Simulation summary

LDA run on InGaAlVAs4 [Pm], +2.4% uniaxial strain along [100], other dimensions held finished: net magnetic moment μ = 0.2 μ_B/atom
PBEsol run on tetragonal Al2 Ta1 V1 [No. 123] finished: N(E) within ~0.2 eV of E_F = 0.572 states/eV per atom, mean Fermi velocity ⟨v_F⟩ = 3.347 10⁵ m/s, elastic stiffness constant C11 = 341.8 GPa, elastic stiffness constant C12 = 32.39 GPa, elastic stiffness constant C13 = 112.6 GPa, elastic stiffness constant C33 = 226.9 GPa
PBEsol run on tetragonal Br5 K2 P1 [No. 107] finished: θ_D^el = 153.3 K
PET-MAD-S 1.6 (machine-learned potential) run on rhombohedral Lu1 Na1 Po2 [No. 166] finished: enthalpy of formation = -1.2 eV per atom
r2SCAN+D3(BJ) run on triclinic Cl1 Cs1 H1 O1 Rb1 [No. 1] (remark: without LO-TO splitting) finished: highest-frequency Γ mode without LO–TO splitting = 3773 cm^-1
r2SCAN run on A15 V3Ga [Pm-3n], +1.5% biaxial strain in the (001) plane finished: softest optical mode frequency at q = 0 (negative if unstable) = 11.58 cm^-1
HSE06 run on orthorhombic Pd5 Ti1 [No. 65] finished: calculated E_g = 0.0 eV
r2SCAN+SOC run on monoclinic Br2 Ca4 N1 P1 [No. 10] finished: electron band mass = 0.51 m₀
HSE06 run on Ta4Au [I4/m] finished: enthalpy of formation = 0.0 eV per atom
rev-vdW-DF2 run on tetragonal Nb1 Ti1 [No. 139] finished: N(E) within ~0.2 eV of E_F = 1.852 states/eV per atom
HSE12 run on δ′-NbN [P63/mmc], +0.8% uniaxial strain along [0001] finished: volume = 10 Å3/atom; vs measured: unstrained NbN (P63/mmc): volume 10.55 Å³/atom (diffraction)
PBEsol run on B8 BaO finished: volume = 20 Å3/atom
PET-OMat-S (machine-learned potential) run on TaCrSiC3 [P3m1], on the lattice of TaMoSiC3 (remark: without LO-TO splitting) finished: highest-frequency Γ mode without LO–TO splitting = 699 cm^-1
PBEsol run on orthorhombic Mo4 Ta1 Ti3 [No. 47] (remark: doubtful) finished: N(E) within ~0.2 eV of E_F = 1.462 states/eV per atom
PET-OMAD-S+D3(BJ) (machine-learned potential) run on rhombohedral La2 Mg1 O6 Sn1 [No. 148] finished: volume = 13 Å3/atom
PBEsol+SOC run on orthorhombic Ni3 Pd1 [No. 69] finished: N(E) within ~0.4 eV of E_F = 1.529 states/eV per atom, highest spin magnetic moment among all atomic sites = 0.698 μB, maximum absolute site-resolved orbital moment m_orb = 0.057 μB
PET-OMat-S (machine-learned potential) run on rhombohedral Al1 H6 Mn1 [No. 148] finished: G_H = 29.86 GPa, isotropic Young's modulus in the Voigt–Reuss–Hill (VRH) scheme = 59.82 GPa, elastic stiffness constant C11 = 55.66 GPa, elastic stiffness constant C12 = -2.89 GPa, elastic stiffness constant C13 = 5.35 GPa, elastic stiffness constant C33 = 53.28 GPa
PBEsol run on monoclinic B2 Co1 O4 [No. 15] (remark: not the ground state) finished: softest optical mode frequency at q = 0 (negative if unstable) = 210.4 cm^-1
PBEsol run on tetragonal Al1 Au1 Mo1 [No. 107] finished: volume = 15 Å3/atom
TPSS run on TiVMoIr [F-43m] finished: volume = 14 Å3/atom
PBEsol+DMFT run on tetragonal Ta3 Ti1 [No. 129], on the lattice of TiV3 finished: maximum dynamically screened moment of a d shell in the paramagnetic state = 0.174 μB, largest instantaneous d-electron local moment = 1.649 μB, mass enhancement m*/m = 1.060
r2SCAN run on CoSn2 [I4/mcm] finished: volume = 18 Å3/atom; vs measured: volume 18.42 Å³/atom (diffraction)
r2SCANh run on BaAl2S4 [I422] finished: calculated smallest direct gap = 4.885 eV; vs measured: BaAl2S4 (cubic, Pa-3): band gap 4.1 eV
PBEsol run on orthorhombic As5 Ga3 In3 N1 [No. 25] (remark: without LO-TO splitting) finished: highest-frequency Γ mode without LO–TO splitting = 492 cm^-1
PBEsol run on tetragonal Hf1 Pd5 Zn1 [No. 123] finished: softest optical mode frequency at q = 0 (negative if unstable) = 103.1 cm^-1, ρ_ph(300 K) in the ab plane = 11.42 μΩ cm, phonon contribution to the c-axis resistivity at 300 K = 13.78 μΩ cm, electron-phonon mass enhancement parameter λ = 0.219, electron MFP at 300 K = 13.88 nm
PBEsol run on rhombohedral Hg7 S5 Se2 [No. 160], on the lattice of Cd7S5Se2 finished: average nearest-neighbor distance = 2.543 Å, average nearest-neighbor distance at the 4-coordinate Hg site = 2.555 Å
PET-MAD-S 1.6 (machine-learned potential) run on orthorhombic As1 Be2 P1 Ra1 [No. 63] finished: bulk modulus B = 55 GPa
r2SCAN run on monoclinic Ag1 Ga1 Mg1 Se3 [No. 8] finished: hole conductivity effective mass (directional harmonic mean) = 0.860 m₀
PBEsol run on orthorhombic S1 Se2 Sn4 Te1 [No. 65] finished: enthalpy of formation = -0.4 eV per atom
AM05 run on tetragonal Cs1 Nb1 Rb2 Se4 [No. 121] finished: electron band mass = 1.06 m₀
rVV10 run on monoclinic Li1 O8 [No. 12] finished: enthalpy of formation = -0.4 eV per atom
HSEsol run on NiCu4Sn [F-43m], on the lattice of AuCu4Sn finished: calculated E_g = 0.0 eV